DFT results

According to r2SCAN+rVV10, rock-salt KCl (space group Fm-3m) (at 4 GPa) has a computed energy gap of 6.36 eV. Measurements on KCl (Fm-3m) at ambient pressure find a band gap of 8.4 eV (direct).
At the PBE level, LiIrIn2 (space group Fm-3m) shows an electronic DOS in a window of about ±0.2 eV centered on the Fermi energy of 0.376 states/eV per atom, an average Fermi velocity of 8.746 10⁵ m/s, a G_H of 39.28 GPa, a polycrystalline Young's modulus (Hill) of 104.8 GPa, a C11 of 127.5 GPa and a C12 of 94.11 GPa.
According to PBE0@PBE, rhombohedral RbLaAsCl (space group R3m) (same cell size and shape as CsLaAsCl) has a computed energy gap of 3.40 eV.
According to LDA, tetragonal ordered In0.25Ga0.25Al0.5N (space group P-42m) (+0.8% [001] uniaxial strain) has a hole effective mass (harmonic mean over directions) of 0.485 m0.
According to PBE, InGaN2 (space group P3m1) (at 2 GPa) has a mean atomic volume of 13.6 Å³ per atom.
At the PBE level, tetragonal FeCo6Pt7 (space group P4/mmm) (-1.5% biaxial strain in (001), no Poisson relaxation) shows an electronic DOS in a window of about ±0.4 eV centered on the Fermi energy of 1.091 states/eV per atom, a spin polarization ratio near the Fermi energy of -55.90 %, a maximum local spin moment of 2.924 μ_B, a ΔE vs. the undeformed cell of 10.18 meV per atom and a mean biaxial stress (tension positive) of -8.284 GPa.
According to LDA, ilmenite-type ZnSnO3 (space group R-3) has a computed energy gap of 1.23 eV. In experiments on ZnSnO3 (R-3), the band gap is 3.7 eV (powder, optical absorption).
According to GW (G0W0 from PBE), zinc-blende SiGe (space group F-43m) has a computed energy gap of 1.07 eV. In the lab, Si0.5Ge0.5 (alloy, amorphous) shows an optical gap of 1.45 eV (film, hydrogenated a-Si,Ge:H, about 50 at.% Ge, glow discharge, Tauc plot).